| crystal | symmetry | theory | volume per atom [Å³ per atom] | measured |
|---|---|---|---|---|
| wurtzite CdO | P63mc | MACE-MPA-0 (machine-learned potential) | 17 | CdO (Fm-3m): volume = 12.94 Å³/atom (diffraction) |
| HfB12 | Fm-3m | DFT (r2SCAN) | 8 | - |
| InAl3O4 | Amm2 | SG4 | 14 | - |
| Ti2Si | P63/mmc | PET-OMAD-S+D3(BJ) (machine-learned potential) | 14 | - |
| Ca2NH | Fd-3m | vdW-DF3-opt2 | 16 | volume = 16.28 Å³/atom (293 K, diffraction) |
| HgAg2GeSe4 | I-42m | DFT (PBEsol) | 26 | - |
| delta-Al3Ni2 | - | DFT (PBEsol) | 13 | - |
| Pt3FeMn4 | Pmmm | PET-OMat-S (machine-learned potential) | 14 | - |
| AlCu6 | R-3m | EAM (force field) | 12 | - |
| InCuAuY | F-43m | DFT (PBEsol) | 19 | - |
| RbCs3Ge2Cl6Br2 | Amm2 | PET-OMAD-S (machine-learned potential) | 33 | - |
| Nb22TiTa | C2/m | DFT (r2SCAN) | 18 | - |
| Ga2NiLu | Cmcm | PET-OMat-S (machine-learned potential) | 17 | - |
| BiCu2F8 | C2/m | rev-vdW-DF2 | 14 | - |
| Ni3Pt3FeMn | Pmmm | PET-OMat-S (machine-learned potential) | 13 | - |
| PtTiS3O | Cm | DFT (r2SCAN) | 18 | - |
| BaSnOsO6 | C2 | DFT (PBEsol) | 16 | - |
| ZnPd6Ta | P4/mmm | HISS | 15 | - |
| Zn2SSe | Pmc21 | PET-OMat-S (machine-learned potential) | 22 | - |
| Zn4SiGeSe8 | I-4 | DFT (r2SCAN) | 24 | - |
| Cs2PdS2 | Cmc21 | PET-MAD-S 1.6 (machine-learned potential) | 30 | - |
| Al2Ag2S2TeSe | P1 | DFT (r2SCAN) | 24 | - |
| spinel Si3N4 | - | AM05 | 8 | Si3N4 (P63/m): volume = 10.39 Å³/atom (200 K, diffraction) |
| AlAg4Cu4 | Cm | EAM (force field) | 15 | - |